First-principles data

Calculations on a Ti dopant on a Nb site (Ti<sub>Nb</sub>) in NbCo<sub>2</sub> (Fd-3m) (1 in 8) with PBEsol yield a N(E) within ~0.4 eV of E<sub>F</sub> of 1.490 states/eV per atom.
Calculations on Cu (copper) (Fm-3m) with PW91 yield a N(E) within ~0.4 eV of E<sub>F</sub> of 0.326 states/eV per atom.
With PBE, we obtain for In substituting for Al in Nb2AlC MAX phase (P63/mmc) (1 in 8) a N(E) within ~0.4 eV of E<sub>F</sub> of 0.363 states/eV per atom.
With PBE, we obtain for P substituting for Se in a sheet of FeSe (5.56% P) (remark: doubtful) a N(E) within ~0.4 eV of E<sub>F</sub> of 0.873 states/eV per atom.
With optB88-vdW, we obtain for a S dopant on a C site (S<sub>C</sub>) (site 4 of 4) in TaMo<sub>2</sub>C<sub>3</sub> (P-6m2) (4.17% S) a N(E) within ~0.4 eV of E<sub>F</sub> of 0.368 states/eV per atom.
With PBEsol, we obtain for Si<sub>4</sub>Ge<sub>3</sub>C (P-43m) a N(E) within ~0.4 eV of E<sub>F</sub> of 0.105 states/eV per atom, a maximum phonon frequency at Γ (simulation cell) of 569.1 1/cm and a ΔE<sub>mix</sub> vs. F-43m SiGe and F-43m SiC of 257.5 meV per atom.
Calculations on Cu<sub>2</sub>ZnPbS<sub>4</sub> (I-4) with LDA (remark: doubtful: the average over energy may be far from the value at the Fermi level itself, and can even change the other way) yield a N(E) within ~0.4 eV of E<sub>F</sub> of 0.340 states/eV per atom.
With PBEsol, we obtain for KMnP (P4/nmm) (under -1.5% of biaxial strain in the (001) plane) (remark: not the ground state) a N(E) within ~0.4 eV of E<sub>F</sub> of 0.696 states/eV per atom, a degree of spin polarisation around E<sub>F</sub> of -35.89 % and a highest spin magnetic moment among all atomic sites of 1.652 μ_B. As measured, unstrained KMnP (P4/nmm) has an ordered moment of 3.96 μB (powder, for Mn, 12 K, neutron diffraction).